DFT results

KAs2Te (Pnma), no spin by r2SCAN+rVV10 -> mean atomic volume 32 Å³/atom
KBaBi (P-62m) by r2SCAN meta-GGA -> mean atomic volume 43 Å³/atom
LiCuNiF6 (R-3) by r2SCAN+rVV10 -> mean atomic volume 10 Å³/atom
V₂Re₃Ru₂Al₃ (P4mm), no spin by r2SCAN meta-GGA -> mean atomic volume 14 Å³/atom
Hf₂MnIr (Fm3̄m) by r2SCAN meta-GGA -> mean atomic volume 16 Å³/atom
AgSnF₈ (C2/m) by r2SCAN meta-GGA -> mean atomic volume 14 Å³/atom
Zn2Ni3F15 (P1) by r2SCAN+U -> mean atomic volume 11 Å³/atom
BaMn₂UO₆ (Fm3̄m) by r2SCAN+U -> mean atomic volume 18 Å³/atom
NaNb₃O₈ (sodium triniobate) (Pccm) by r2SCAN meta-GGA -> mean atomic volume 11 Å³/atom; vs expt.: NaNb3O8 (Pmmn): volume 14.05 Å³/atom (diffraction)
CsCuO2 (C2/c) by r2SCAN+U -> mean atomic volume 22 Å³/atom; vs expt.: CsCuO2 (Cmcm): volume 21.59 Å³/atom (diffraction)
Ba₃Tb₈C₄Cl₁₄ (P3̄) by r2SCAN+rVV10 -> mean atomic volume 25 Å³/atom
BaSr₃Ag (Amm2) by r2SCAN meta-GGA -> mean atomic volume 49 Å³/atom
GaCrF₆ (R3̄) by r2SCAN+U -> mean atomic volume 12 Å³/atom
Pd₃Sn₇Sb₂ (P3̄m1) by r2SCAN meta-GGA -> mean atomic volume 25 Å³/atom
ZnTe (zinc telluride) (P4₂/mnm) by HSEsol -> mean atomic volume 29 Å³/atom; vs expt.: ZnTe (F-43m): volume 28.22 Å³/atom (diffraction)
Mg3BN3 (P4/mmm) by r2SCANh -> mean atomic volume 11 Å³/atom; vs expt.: Mg3BN3 (P63/mmc): volume 12.46 Å³/atom (diffraction)